With HSE, we obtain for strontium metatantalate (SrTa₂O₆) in C2/m, #12 (+1.5% isotropic strain within the (100) plane) a cell length a of 9.941 Å, a lattice parameter b of 3.923 Å, a cell parameter along the c axis of 7.699 Å, a mass per unit volume of 6.679 g/cm3, an avg. NN distance rNN of 1.953 Å and a minimum first-shell distance around Ta of 1.817 Å.
With r²SCAN, we obtain for BaBiO3 in Pm-3m (at 16 GPa) a cell length a of 4.227 Å, a mass per unit volume of 8.672 g/cm3, an avg. NN distance rNN of 2.288 Å, a minimum first-shell distance around O of 2.113 Å, a maximum first-shell O–neighbour separation r_max of 2.113 Å and a volume change of -9.815 %. Experimentally, BaBiO3 (orthorhombic) at ambient pressure has a density of 7.88 g/cm³.
Calculations on L12 Pd3Sn in Pm-3m with r²SCAN yield a cell length a of 4.008 Å, a mass per unit volume of 11.30 g/cm3 and an avg. NN distance rNN of 2.834 Å. As measured, it has a = 3.978 Å (ordered Cu3Au type).
With r²SCAN, we obtain for post-perovskite magnesium metagermanate (+0.5% isotropic strain within the (001) plane) a cell length a of 2.824 Å, a lattice parameter b of 9.382 Å, a cell parameter along the c axis of 6.917 Å, a mass per unit volume of 5.252 g/cm3, an avg. NN distance rNN of 1.933 Å and a minimum first-shell distance around Ge of 1.899 Å. Measurements on unstrained MgGeO3 (ilmenite, R-3) find a density of 4.97 g/cm³.
With r²SCAN, we obtain for Ga₂CuPdCa in I-4m2, #119 (at 5 gigapascals) (remark: doubtful) a cell length a of 4.085 Å, a cell parameter along the c axis of 10.37 Å, a minimum first-shell distance around Pd of 2.447 Å, a maximum first-shell Pd–neighbour separation r_max of 2.447 Å and a volume change of -6.221 %.
Calculations on C6Cl8O4 in P-1 (at 3 GPa) with HSE06+D3 yield a cell length a of 5.476 Å, a lattice parameter b of 5.627 Å, a cell parameter along the c axis of 10.04 Å, a mass per unit volume of 2.396 g/cm3, an avg. NN distance rNN of 1.492 Å and a Cl-site bond distance averaged over the first neighbor shell of 1.731 Å.
Calculations on NpN₂ in Fm-3m, #225 with GGA-PBEsol yield a cell length a of 5.165 Å, a mass per unit volume of 12.78 g/cm3 and an avg. NN distance rNN of 2.237 Å. Experimentally, it has a = 5.324 Å (298 K, diffraction).
Calculations on Ni₅GeS₂ in I4/mmm, #139 with r²SCAN+rVV10 yield a cell length a of 3.537 Å, a cell parameter along the c axis of 17.07 Å, a mass per unit volume of 6.693 g/cm3 and an avg. NN distance rNN of 2.264 Å.
With r²SCAN, we obtain for L12 Pd₃Ti a cell length a of 3.898 Å, a mass per unit volume of 10.29 g/cm3, an avg. NN distance rNN of 2.756 Å, a minimum first-shell distance around Ti of 2.756 Å and a maximum first-shell Ti–neighbour separation r_max of 2.756 Å. As measured, it has a = 3.82 Å (diffraction).
With r²SCAN, we obtain for V₂ZnMg₃O₈ in R-3m, #166 (under uniaxial strain of -1.2% in the [0001] direction) a cell length a of 5.939 Å, a cell parameter along the c axis of 14.18 Å, a mass per unit volume of 4.236 g/cm3, an avg. NN distance rNN of 1.887 Å, a minimum first-shell distance around Zn of 2.090 Å and a maximum first-shell Zn–neighbour separation r_max of 2.090 Å.
With HSE, we obtain for In₂Ba₃As₂P₂ in Cm, #8 a cell length a of 14.92 Å, a lattice parameter b of 4.430 Å, a cell parameter along the c axis of 10.32 Å, a mass per unit volume of 5.064 g/cm3, an avg. NN distance rNN of 2.786 Å and a β angle of the conventional unit cell of 124.9 deg.
Calculations on C₂H₄FNO in P-1, #2 with r²SCAN+D3(BJ) (remark: doubtful) yield a cell length a of 4.963 Å and a cell parameter along the c axis of 6.468 Å. Experiment gives it a = 5.103, b = 5.343, c = 6.901 Å (X-ray diffraction, on the paper's own axes).
Calculations on Cu₂AuGeTe₄ in I-42m, #121 (+1% isotropic strain within the (001) plane) with r²SCAN yield a cell length a of 6.119 Å, a cell parameter along the c axis of 11.78 Å, a mass per unit volume of 6.829 g/cm3, an avg. NN distance rNN of 2.588 Å, a minimum first-shell distance around Te of 2.558 Å and a maximum first-shell Te–neighbour separation r_max of 2.711 Å.
Calculations on Ba2SnTe3 in C2/c with HSE yield a cell length a of 15.31 Å, a lattice parameter b of 6.954 Å, a cell parameter along the c axis of 9.663 Å, a mass per unit volume of 5.283 g/cm3, an avg. NN distance rNN of 3.242 Å and a β angle of the conventional unit cell of 108.4 deg.
With r²SCAN, we obtain for BaNiPb2 in Cmcm (+1% uniaxial strain along [100]) a cell length a of 5.005 Å, a lattice parameter b of 18.84 Å, a cell parameter along the c axis of 4.832 Å, a mass per unit volume of 8.901 g/cm3, an avg. NN distance rNN of 2.868 Å and a minimum first-shell distance around Ba of 3.630 Å.
Calculations on AgPd₄Mo in Pmmm, #47 with r²SCAN yield a cell length a of 2.765 Å, a lattice parameter b of 3.998 Å, a cell parameter along the c axis of 8.300 Å, a mass per unit volume of 11.39 g/cm3, an avg. NN distance rNN of 2.685 Å and a minimum first-shell distance around Mo of 2.673 Å.